Calculated properties

Re3Se4Cl in P-1
functional: HSE06
calculated E_g: 1.71 eV
experiment: band gap 1.58 eV (scanning tunnelling spectroscopy)

Ag1 F1 O1 in P1̄
functional: GW (G0W0@r2SCAN)
calculated E_g: 2.16 eV

Ba1 Bi2 In3 in C2/m
functional: HSE06
calculated E_g: 0.00 eV

RuPdIn2 in P4/mmm
functional: HSE06
calculated E_g: 0.00 eV

Tl3CaCd2F9 in P-3m1
functional: r2SCAN
calculated E_g: 4.67 eV

C₂₂H₈F₈ in P1̄
functional: r2SCAN+rVV10
calculated E_g: 2.74 eV

La5O4(TeO3)2Br3 in C2/m
functional: HSE06
calculated E_g: 4.72 eV

B4 H16 Li1 Mg1 Rb1 in Aea2
functional: r2SCAN
calculated E_g: 6.96 eV